With HSE, we obtain for zirconium monoarsenide (R3m) (remark: doubtful: it includes the strain energy of another functional's geometry) an energy difference ΔE with respect to the P63/mmc phase of 37.77 meV atom⁻¹. Calculations on TiNbMoZn (P4mm) (-2% uniaxial strain along [001]) with r²SCAN yield a cell volume per atom of 16 Å3/atom. Calculations on chalcopyrite magnesium silicon diphosphide (+1.5% shear strain between [100] and [001]) with r²SCAN yield a static relative permittivity of 10. Calculations on InGaSSe2 (Cc) with LDA yield a cell volume per atom of 29 Å3/atom. As measured, unstrained CaCuO2 (P4/mmm) has a band gap of 1.5 eV. With GGA-PBEsol, we obtain for CaCuO2 (P4/mmm) (+1.5% uniaxial strain along [110]) a computed band gap of 0.0 eV. With HLE17, we obtain for rubidium iodate (Pmn21) (on the lattice of CsIO3) a median of the energy distribution of optical transitions of 7.390 eV. With HSE, we obtain for the barium iridium palladium oxide Ba2IrPdO6 (Fm-3m) (remark: not the ground state; doubtful: it includes the strain energy of another functional's geometry) an E_form of -1.5 eV/atom. Experiment gives GeTe (Fm-3m) a volume of 27.16 Å³/atom (diffraction). Calculations on rhombohedral germanium(II) telluride with GGA-PBEsol yield a cell volume per atom of 26 Å3/atom. As measured, V2N (P-31m) has a formation enthalpy of -264.5 kJ/mol (298 K). Calculations on β-divanadium nitride (P-31m) with N12 yield an E_form of -0.9 eV/atom. With r2SCAN+D3(BJ), we obtain for WVS3Se (P3m1) a near-Fermi-level density of states (DOS, window half-width ≈ 0.2 eV) of 0.215 states/eV per atom, a spin polarization near EF of -68.17 % and a maximum local spin moment of 0.939 μB. Calculations on rhombohedral lanthanum gallium oxide (R-3c) (+3.6% biaxial strain in the (0001) plane) with GGA-PBEsol (remark: without LO-TO splitting) yield a top zone-centre optical mode of 627 1/cm. Calculations on the tin lead germanide SnPbGe2 (Pmc21) (+1.6% biaxial strain in the (001) plane) with HSE yield a computed band gap of 0.0 eV. Calculations on copper(II) metavanadate (P-1) (+0.5% uniaxial strain along [001]) with HSEsol yield a total magnetic moment per atom of 0.1 μB/atom. With GGA-PBEsol, we obtain for Ga2Al2TeS3Se2 (P1) (remark: without LO-TO splitting) a top zone-centre optical mode of 476 1/cm. Calculations on HgGa4P4Se (R3m) (+0.75% biaxial strain in the (0001) plane) with r2SCAN+D3(BJ) yield a strain energy per atom of 1.308 meV atom⁻¹ and a mean biaxial stress (tension positive) of 1.278 GPa. Calculations on Lu2C3N6 (C2/m) with PET-MAD-S 1.6 (machine-learned potential) yield a K0 of 107 GPa. Calculations on the magnesium zinc selenide MgZn4Se5 (I-4m2) with PET-MAD-S 1.6 (machine-learned potential) yield a lowest optical phonon frequency at Γ (imaginary shown as negative) of 49.47 1/cm. Calculations on the barium nickel phosphide BaNi2P2 (I4/mmm) (+1.2% biaxial strain in the (001) plane) with GGA-PBEsol yield a cell volume per atom of 18 Å3/atom. Calculations on the gallium tin selenide GaSnSe3 (P-31m) with r2SCAN+rVV10 yield a computed band gap of 0.2 eV. Calculations on LaTi2PdAu (I4mm) (on the lattice of LaTi2PdRh) with r²SCAN yield an average nearest-neighbour interatomic distance of 2.697 Å and an average nearest-neighbor distance at the 5-coordinate Au site of 2.615 Å. Calculations on Ca2LaNi (P4mm) with GGA-PBEsol yield a single-crystal elastic constant C13 of 18.92 GPa, a single-crystal elastic constant C33 of 39.20 GPa, a single-crystal elastic constant C44 of 11.12 GPa, a direction-averaged Drude plasma frequency of 2.870 eV, a Drude ħω_p (ab-plane component) of 3.054 eV and a bare c-axis plasma frequency ωp,c of 2.460 eV. With r²SCAN, we obtain for the francium silver gold sulfide Fr2Ag3Au3S4 (P-1) an E_form of -0.6 eV/atom. Calculations on Mg4NbS3O2 (Cm) with AM05 (remark: doubtful: it includes the strain energy of another functional's geometry) yield an excess enthalpy over a mechanical mixture of I4/m Mg4NbO5 and I4/m Mg4NbS5 of 132.7 meV atom⁻¹. With r²SCAN, we obtain for K3RbGe2As4 (Cm) (+2% uniaxial strain along [100]) a computed direct band gap of 1.296 eV. Calculations on the cadmium lead tin sulfide Cd3PbSn2S6 (Pm) with HSE (remark: doubtful: the cell and its end members may not have kept one structure) yield an excess enthalpy over a mechanical mixture of Pmmn Pb2SnS3 and Pmmn Cd2SnS3 of -0.718 meV atom⁻¹. With BEEF-vdW, we obtain for In4AlP5 (R3m) an electron effective mass of 0.07 m₀. With r²SCAN, we obtain for Y4RuCo intermetallic (I422) a cell volume per atom of 24 Å3/atom. In experiments on SrO (Fm-3m), the refractive index is 1.87 (at 589.3 nm, 293 K). In experiments on SrO (rock-salt, Fm-3m), the electronic permittivity is 3.2. Calculations on SrO (P63/mmc) (started as wurtzite) with LDA yield a lowest optical phonon frequency at Γ (imaginary shown as negative) of 125.0 1/cm, an average high-frequency dielectric constant of 3.450, a directionally averaged long-wavelength refractive index of 1.857 and an optical birefringence (extraordinary minus ordinary) of 0.015. With rVV10, we obtain for zirconium chloride (I-42m) (at 8 GPa) a lowest optical phonon frequency at Γ (imaginary shown as negative) of 81.49 1/cm. Calculations on GaB2N2P (I-4m2) (at 3 GPa) with r²SCAN yield a cell volume per atom of 10 Å3/atom. With GGA-PBEsol, we obtain for GaAl4PSb4 (R3m) a lowest optical phonon frequency at Γ (imaginary shown as negative) of 35.59 1/cm. Calculations on zinc-blende magnesium monosulfide with CHGNet 0.3.0 (machine-learned potential) yield a highest zone-center phonon frequency of the computed cell of 230.6 1/cm.